{"formula": "Mg2Cd2SeTe3", "sg": "Fmm2, no. 42", "xc": "MVS", "mean electron effective mass [electron masses]": 0.22}
{"formula": "GaPTe2Se2", "sg": "P1", "xc": "LDA+SOC", "mean electron effective mass [electron masses]": 0.67}
{"formula": "Pd3PtSi8", "sg": "Pm-3m, no. 221", "xc": "AM05", "calculated band gap [eV]": 0.0}
{"formula": "zirconium monotelluride (ZrTe)", "sg": "P4/nmm, no. 129", "case": "+1.2% biaxial strain in the (001) plane", "xc": "DFT-LDA", "energy relative to the unstrained cell [meV/atom]": 3.969, "mean in-plane stress, positive in tension [GPa]": 2.323}
{"formula": "Hf2Zr2N3", "sg": "I4/mmm", "xc": "DFT (PBEsol)", "remark": "without LO-TO splitting", "highest zone-center phonon frequency [cm⁻¹]": 570}
{"formula": "V2Nb2MoWP6", "sg": "R3, no. 146", "xc": "OFR2", "volume [Å³ per atom]": 14}
{"formula": "TaAl2", "sg": "Pmmn, no. 59", "xc": "DFT (PBEsol)", "resistivity at 300 K [μΩ cm]": 14}
{"formula": "K2BaCdBiSb", "sg": "I212121", "xc": "DFT (PBEsol)", "remark": "doubtful: the gap is so narrow that the bands may be crossed or inverted", "calculated band gap [eV]": 0.1}
{"formula": "Mg2Y", "sg": "Fd-3m", "xc": "DFT (PBEsol)", "remark": "doubtful", "density of states within about 0.2 eV of the Fermi level [states/eV per atom]": 1.115}
{"formula": "TlGaO2Cl2", "sg": "C2/c", "xc": "rVV10", "remark": "doubtful", "hole mass (harmonic mean over directions) [m_e]": 1.947}
{"formula": "WRuIr2", "sg": "I4/mmm", "xc": "hybrid DFT (HSE06)", "remark": "doubtful: it includes the strain energy of another functional's geometry", "formation energy [eV per atom]": -0.3}
{"formula": "Pb8SSe3Te4", "sg": "R-3m, no. 166", "xc": "rev-vdW-DF2", "formation energy [eV per atom]": -0.5}
{"formula": "Hf4S7Te", "sg": "Pm, no. 6", "xc": "rVV10", "lowest optical phonon at the zone centre (negative if imaginary) [cm⁻¹]": 20.97}
{"formula": "Ba2AuP", "sg": "Fm-3m", "case": "+0.75% biaxial strain in the (111) plane", "xc": "DFT (PBEsol)", "energy relative to the unstrained cell [meV/atom]": 0.790, "mean in-plane stress, positive in tension [GPa]": 0.579}
{"formula": "stannite-type CZTSe", "xc": "DFT (r2SCAN)", "volume [Å³ per atom]": 23, "experimental value": "volume 22.93 Å³/atom (diffraction)"}
{"formula": "GdIr2Si2", "sg": "I4/mmm, no. 139", "xc": "DFT (r2SCAN)", "volume [Å³ per atom]": 17}
{"formula": "MgZn2S3", "sg": "Imm2, no. 44", "xc": "DFT (PBEsol)", "formation energy [eV per atom]": -1.0}
{"formula": "ScTiFe4", "sg": "F-43m, no. 216", "xc": "hybrid DFT (HSE06)", "remark": "doubtful", "net magnetic moment [μB per atom]": 1.2}
{"formula": "BeAg2SnSe4", "sg": "I-4, no. 82", "xc": "MACE-MPA-0 (machine-learned potential)", "shear modulus (Hill average) [GPa]": 16.36, "Young's modulus (Hill average) [GPa]": 44.05, "elastic constant C11 [GPa]": 62.79, "elastic constant C12 [GPa]": 42.11, "elastic constant C13 [GPa]": 40.43, "elastic constant C33 [GPa]": 58.87}
{"formula": "Nb2Fe", "sg": "P-3m1", "xc": "hybrid DFT (HSE06)", "remark": "doubtful: a missing or small moment may come from starting with too little spin, or none", "volume [Å³ per atom]": 15}
{"formula": "KNaRb2Se2", "sg": "P4mm, no. 99", "xc": "r2SCAN0", "calculated smallest direct gap [eV]": 3.238, "median energy of the optical transitions [eV]": 6.970}
{"formula": "Al4PAs3", "sg": "R3m, no. 160", "case": "at 2 GPa", "xc": "DFT (r2SCAN)", "remark": "without LO-TO splitting", "highest zone-center phonon frequency [cm⁻¹]": 453}
{"formula": "LaTiRh2Zn", "sg": "I-4m2, no. 119", "xc": "SevenNet-l3i5 (machine-learned potential)", "lowest optical phonon at the zone centre (negative if imaginary) [cm⁻¹]": 61.28}
{"formula": "NaLiTe", "sg": "F-43m, no. 216", "xc": "PET-MAD-S 1.6 (machine-learned potential)", "lowest optical phonon at the zone centre (negative if imaginary) [cm⁻¹]": 173.8}